Simulation summary

Compound; Space group; Case; expt.; Functional; Remark; Result
VSbO5; C2/c; Sn_{Sb}, 1 in 4; -; DFT (LDA); -; "calculated widest gap in the density of states around EF 1.942 eV; calculated occupied-unoccupied gap 0.000 eV"
Mg4CdZn3O8; Pm; -; -; hybrid DFT (HSE06); -; "calculated widest gap in the density of states around EF 3.073 eV; calculated occupied-unoccupied gap 3.073 eV"
Ba2OsInO6; Fm-3m; neutral Ba_{In}, 40-atom cell; -; HSEsol; not the ground state; "calculated widest gap in the density of states around EF 0.389 eV; calculated occupied-unoccupied gap 0.212 eV; cell spin magnetic moment 11 Bohr magnetons; maximum spin magnetic moment on a single atom 1.640 Bohr magnetons"
Ga3AlN3P; Pm; -; -; hybrid DFT (HSE06); -; "calculated widest gap in the density of states around EF 0.785 eV; calculated occupied-unoccupied gap 0.785 eV"
BaSrMnO4; I4mm; Al_{Mn}, 1 in 4; -; hybrid DFT (HSE06); -; "calculated widest gap in the density of states around EF 1.683 eV; calculated occupied-unoccupied gap 0.249 eV; cell spin magnetic moment 2 Bohr magnetons; maximum spin magnetic moment on a single atom 2.744 Bohr magnetons"
MgV2O6; C2/m; Ti_{V}, 1 in 12; -; HISS; doubtful: a label or description may not fit the structure that was computed; "calculated widest gap in the density of states around EF 2.598 eV; calculated occupied-unoccupied gap 2.598 eV"
BaH2I2O7; C2/c; As substituting for O (site 4 of 4), 1 in 14; -; hybrid DFT (HSE06); doubtful; calculated widest gap in the density of states around EF 1.715 eV
RbScO2; I-42d; -; -; DFT (r2SCAN); -; "calculated widest gap in the density of states around EF 4.207 eV; calculated occupied-unoccupied gap 4.207 eV"
Bi2O2Se; I4/mmm; Y_{Bi}, 1 in 10; -; hybrid DFT (HSE06); -; "calculated widest gap in the density of states around EF 1.514 eV; calculated occupied-unoccupied gap 1.514 eV"
Hg6SeTe5; P2; -; -; DFT (r2SCAN); -; "calculated widest gap in the density of states around EF 0.989 eV; calculated occupied-unoccupied gap 0.989 eV"
LiScNiSi; F-43m; Pb_{Si}, 1 in 8; -; r2SCAN+rVV10; -; "calculated widest gap in the density of states around EF 0.730 eV; calculated occupied-unoccupied gap 0.730 eV"
HgZn2Te3; Pm; -; -; DSH+SOC; -; "calculated widest gap in the density of states around EF 1.256 eV; calculated occupied-unoccupied gap 1.256 eV"
BaCoSO; P2_1/m; Cl_{S}, 1 in 8; undoped BaCoSO (Cmcm): band gap 1.3 eV (single crystal, 295 K, optical conductivity from reflectance); DFT (r2SCAN); -; "calculated widest gap in the density of states around EF 0.524 eV; calculated occupied-unoccupied gap 0.524 eV"
GeS2; P4_2/nmc; Te_{S}, 1 in 16; undoped GeS2 (phase not stated): band gap 3.4 eV; DD-r2SCANH; -; "calculated widest gap in the density of states around EF 1.708 eV; calculated occupied-unoccupied gap 1.708 eV"
RbInBiH; R3m; Sb_{Bi}, 1 in 8; -; r2SCAN0; -; "calculated widest gap in the density of states around EF 1.319 eV; calculated occupied-unoccupied gap 1.319 eV"
stannite Cu2ZnGeS4; I-42m; V substituting for Cu, 1 in 10; undoped Cu2ZnGeS4 (stannite, I-42m): band gap 2.25 eV (300 K, direct); r2SCAN+rVV10; doubtful: the moment doesn't fit the electron count, so bands are partly filled on this k-mesh; "calculated widest gap in the density of states around EF 0.506 eV; calculated occupied-unoccupied gap 0.000 eV"
6H-ZnS; P6_3mc; -; band gap 3.84 eV (6H); hybrid DFT (HSE06); -; "calculated widest gap in the density of states around EF 3.421 eV; calculated occupied-unoccupied gap 3.421 eV"
Na2LiCoH6; P-3m1; -; -; DD-r2SCANH; -; "calculated widest gap in the density of states around EF 5.925 eV; calculated occupied-unoccupied gap 5.925 eV"
HfZr2S4Se2; P-3m1; -; -; HSE06+D3(BJ); -; "calculated widest gap in the density of states around EF 1.269 eV; calculated occupied-unoccupied gap 1.269 eV"
Co2Mn3O8; C2/m; neutral Mn-on-Co antisite, 26-atom cell; -; DFT (r2SCAN); -; "calculated widest gap in the density of states around EF 0.474 eV; calculated occupied-unoccupied gap 0.474 eV"
Pb2SSe; Cm; As_{S} (site 3 of 3), 11.1% As; undoped PbS0.5Se0.5 (alloy, Fm-3m): band gap 0.33 eV (300 K); DFT (LDA); -; "calculated widest gap in the density of states around EF 0.236 eV; calculated occupied-unoccupied gap 0.000 eV"
BaCaBiBr; R-3m; neutral Bi vacancy, 32-atom cell; -; hybrid DFT (HSE06); doubtful; calculated widest gap in the density of states around EF 0.765 eV
AgAlO2; P6_3/mmc; Se_{O}, 1 in 16; undoped AgAlO2 (Pna21): band gap 2.83 eV; hybrid DFT (HSE06); -; "calculated widest gap in the density of states around EF 2.346 eV; calculated occupied-unoccupied gap 2.346 eV"
NaTlCdTe2; C2/m; In_{Cd}, 1 in 6; -; vdW-DF; -; "calculated widest gap in the density of states around EF 0.446 eV; calculated occupied-unoccupied gap 0.000 eV"
FrK2F3; P-3m1; Cl_{F} (next to 6 K), 8.33% Cl; -; HSE12s; -; "calculated widest gap in the density of states around EF 6.752 eV; calculated occupied-unoccupied gap 6.752 eV"
orthorhombic ZnSiN₂; Pna2₁, No. 33; B substitutional on Zn, site fraction 1/8; -; hybrid DFT (HSE06); -; "calculated widest gap in the density of states around EF 3.460 eV; calculated occupied-unoccupied gap 0.759 eV; cell spin magnetic moment 1 Bohr magnetons; maximum spin magnetic moment on a single atom 0.084 Bohr magnetons"
Sr2Zn2Sb2O; P6_3/mmc; -; -; HISS; -; "calculated widest gap in the density of states around EF 1.365 eV; calculated occupied-unoccupied gap 1.365 eV"
CuPN2; I-42d; Te_{Cu}, 1 in 8; -; hybrid DFT (HSE06); -; "calculated widest gap in the density of states around EF 0.950 eV; calculated occupied-unoccupied gap 0.950 eV; cell spin magnetic moment 1 Bohr magnetons; maximum spin magnetic moment on a single atom 0.196 Bohr magnetons"
CaMgTaN3; P2_1/m; neutral H_{i}, 24-atom cell; -; AK13; -; "calculated widest gap in the density of states around EF 1.477 eV; calculated occupied-unoccupied gap 0.000 eV"
r-BN; R3m; -; optical gap 5.95 eV (3-layer polytype, 8 K, micro-photoluminescence); GFN1-xTB (tight binding); -; "calculated widest gap in the density of states around EF 4.026 eV; calculated occupied-unoccupied gap 4.026 eV"
MgBe2N2; P-3m1; neutral V_{Mg}, 45-atom cell; -; hybrid DFT (HSE06); -; "calculated widest gap in the density of states around EF 5.502 eV; calculated occupied-unoccupied gap 0.000 eV; maximum spin magnetic moment on a single atom 0.000 Bohr magnetons"
MgCd5Te6; P-4m2; neutral V_{Cd} (site 2 of 3), 24-atom cell; -; DFT-PBEsol; doubtful; calculated widest gap in the density of states around EF 0.875 eV